Computed values

## zinc-blende CdTe in F-43m
PW91 results
cell volume per atom: 36 Å³/atom
lab value: volume = 34.01 Å³/atom (diffraction)

## InGaAl4N6 in P3m1, +2.4% biaxial strain in the (11-20) plane, other dimensions held
DFT-PBEsol results
harmonic mean of the directional hole effective masses: 0.701 mₑ
energy difference ΔE with respect to the unstrained lattice: 17.13 meV atom⁻¹
half-trace of the in-plane stress tensor (compression negative): 9.755 GPa

## Ti12Zn2TlSn in P-6m2
MACE-MPA-0 (machine-learned potential) results
cell volume per atom: 17 Å³/atom

## SiMoN$_{2}$Cl$_{4}$ in Amm2
DFT (LDA) results
harmonic mean of the directional hole effective masses: 1.145 mₑ

## TiV2NbSe8 in Cmm2
LAK results
remark: doubtful: it includes the strain energy of another functional's geometry
formation energy from the elements: -0.7 eV per atom

## MoTeC$_{2}$Se$_{2}$ in P2/m
DFT-PBE results
density of electronic states g(E) within roughly 0.2 eV on either side of the Fermi level: 0.328 states/eV per atom

## RuNiAl2 in P4/mmm, -1.6% biaxial strain in the (001) plane
PBEsol+SOC results
density of electronic states g(E) within roughly 0.2 eV on either side of the Fermi level: 0.356 states/eV per atom
avg. Fermi velocity v$_{F}$: 5.263 10⁵ m/s

## ordered Mg$_{0.5}$Zn$_{0.5}$O in R$\bar{3}$m, +2% uniaxial strain along [0001], other dimensions held
PBEsol+D3 results
energy difference ΔE with respect to the unstrained lattice: 3.815 meV atom⁻¹
uniaxial stress (tension positive): 6.334 GPa

## Cd3SnTe4 in I4/mmm
PET-OMAD-S (machine-learned potential) results
formation energy from the elements: -0.3 eV per atom

## WGeSi in I4mm
LAK results
density of electronic states g(E) within roughly 0.2 eV on either side of the Fermi level: 0.091 states/eV per atom

## SnGe$_{2}$Te$_{3}$ in P1, P1 order with 50% unlike pairs
PET-OMat-S (machine-learned potential) results
cell volume per atom: 30 Å³/atom

## WVO$_{4}$ (tungsten vanadium oxide) in Pmn2$_{1}$, +3% biaxial strain in the (010) plane, other dimensions held
DFT-PBE results
remark: doubtful
energy difference ΔE with respect to the unstrained lattice: 24.32 meV atom⁻¹

## wurtzite HgS in P63mc
hybrid DFT (HSE06) results
computed energy gap: 0.4 eV
lab value: HgS (cinnabar (alpha), P3121): band gap = 2.1 eV (direct)

## fluorite-type silicon(IV) oxide in Fm$\bar{3}$m
DFT-PBEsol results
ΔE vs. anatase: 994.9 meV atom⁻¹

## Ti-Co-Al compound TiCo$_{2}$Al$_{2}$ in I4/mmm, +2% biaxial strain in the (001) plane
LAK results
total magnetic moment per atom: 0.7 Bohr magnetons per atom

## zinc blende ZnS in F$\bar{4}$3m
Stillinger-Weber (force field) results
cell volume per atom: 20 Å³/atom
lab value: volume = 19.09 Å³/atom (diffraction)

## Mn$_{2}$NiGaN (manganese nickel gallium nitride) in P4/mmm
DFT-PBEsol results
formation energy from the elements: -0.4 eV per atom

## NaNbO2S in P4/mmm, at 10 GPa
DFT-PBEsol results
computed minimum direct band gap: 0.897 eV

## LiMnVF6 in P42nm, -1.5% biaxial strain in the (110) plane
PET-OMat-S (machine-learned potential) results
cell volume per atom: 12 Å³/atom
lab value: unstrained LiMnVF6 (P42nm): volume = 11.72 Å³/atom (293 K, diffraction)

## Au-Cu-Sn compound AuCu$_{2}$Sn in Ama2
SevenNet-l3i5 (machine-learned potential) results
remark: doubtful: it relaxed to a cell whose proportions differ from the given one's by over 8%
cell volume per atom: 17 Å³/atom

## GeSn$_{2}$N$_{4}$ in P2$_{1}$/m
r²SCAN+D3(BJ) results
average electron effective mass: 0.15 mₑ

## WMoS$_{2}$Se$_{2}$ in P3m1, +1.5% biaxial strain in the (0001) plane
PBE0@PBE results
computed minimum direct band gap: 2.617 eV
lab value: WMoS2Se2 (alloy, P63/mmc): optical gap = 1.74 eV (nanostructure, UV-Vis absorbance)

## Mn$_{3}$AsC in Pm$\bar{3}$m
MACE-MPA-0 (machine-learned potential) results
remark: not the ground state
cell volume per atom: 12 Å³/atom

## PbMnO$_{4}$ (lead manganese oxide) in P2$_{1}$/c
PBE+U results
total magnetic moment per atom: 0.2 Bohr magnetons per atom